With rev-vdW-DF2, we obtain for Na2HgO2 (I4/mmm) (at 2.5 GPa) a volume of 14.8 Å³ per atom. Experimentally, Na2HgO2 (I4/mmm) at ambient pressure has a volume of 15.49 Å³/atom (diffraction). With SCAN, we obtain for Mg₃PbSe₄ (Pm-3m) a volume of 23.1 Å³ per atom. Calculations on Ag₂Ga₃ (P-3m1) with PET-OMat-S (machine-learned potential) yield a volume of 19.4 Å³ per atom. With r²SCAN, we obtain for NaSbF6 (Fm-3m) (-1.5% uniaxial strain along [111]) a volume of 17.7 Å³ per atom. In the lab, unstrained NaSbF6 (Fm-3m) shows a volume of 17.13 Å³/atom (diffraction). With GGA-PBE, we obtain for CSi3 (P-4m2) a volume of 14.9 Å³ per atom. With PBE+rVV10L, we obtain for AgAl (Pmmn) a volume of 16.6 Å³ per atom. In the lab, AgAl (R-3m) shows a volume of 17.18 Å³/atom (diffraction). With PET-MAD-S 1.6 (machine-learned potential), we obtain for delta′-NbN (P6₃/mmc) (under 4 GPa) a volume of 10.5 Å³ per atom. In the lab, NbN (P63/mmc) at ambient pressure shows a volume of 10.55 Å³/atom (diffraction). With GGA-PBE, we obtain for hexagonal diamond Si (P63/mmc) a volume of 20.5 Å³ per atom. In experiments on Si (Fd-3m), the volume is 20.02 Å³/atom (300 K, diffraction). Calculations on shandite-type Ni₃Sn₂S₂ with GGA-PBEsol yield a volume of 15.8 Å³ per atom. In the lab, it shows a volume of 16.19 Å³/atom (diffraction). Calculations on stishovite (SiO2) (P42/mnm) with GGA-PBEsol yield a volume of 7.8 Å³ per atom. When it is measured, the volume is 7.79 Å³/atom (diffraction). With PW91, we obtain for MgAgAs-type HfNiSn a volume of 19.1 Å³ per atom. Experiment gives HfNiSn (F-43m) a volume of 18.76 Å³/atom (diffraction). Calculations on GaBP2 (R3m) with LDA yield a volume of 15.3 Å³ per atom. Calculations on Ag₂CuIn (P-6m2) with r2SCAN+D3(BJ) yield a volume of 17.1 Å³ per atom. Calculations on tetragonal ZnF₂ (under 12 GPa) with PET-MAD-S 1.6 (machine-learned potential) yield a volume of 10.6 Å³ per atom. When ZnF2 (P42/mnm) at ambient pressure is measured, the volume is 11.56 Å³/atom (293 K, diffraction). Calculations on Mg2STe (P-4m2) with GGA-PBEsol yield a volume of 27.4 Å³ per atom. With PET-OMAD-S (machine-learned potential), we obtain for CaPd₂P₂ (Fmmm) a volume of 16.3 Å³ per atom. Calculations on B₂AsSb (R3m) (under uniaxial strain of +1.5% in the [0001] direction) with RPBE yield a volume of 16.7 Å³ per atom. With optB88-vdW, we obtain for Li2Zn2AsP (P-4m2) (1 + 1 superlattice) a volume of 17.0 Å³ per atom. Calculations on zinc-blende BP (F-43m) (+1.5% biaxial strain parallel to (001)) with GGA-PBEsol yield a volume of 11.8 Å³ per atom. As measured, unstrained BP (F-43m) has a volume of 11.68 Å³/atom (diffraction). With PET-OMat-S (machine-learned potential), we obtain for ordered ZnS₀.₅Se₀.₅ (P-4m2) a volume of 21.9 Å³ per atom. With GGA-PBEsol, we obtain for LiInSi (F-43m) a volume of 19.8 Å³ per atom. Calculations on zinc-blende CdTe (F-43m) with PET-OMAD-S (machine-learned potential) yield a volume of 34.3 Å³ per atom. Experimentally, it has a volume of 34.01 Å³/atom (diffraction). With GGA-PBE, we obtain for defect chalcopyrite HgAl2Se4 (I-4) a volume of 26.9 Å³ per atom. As measured, it has a volume of 24.99 Å³/atom (diffraction). With PET-MAD-S 1.6 (machine-learned potential), we obtain for TaSiB₂ (R-3m) a volume of 11.0 Å³ per atom.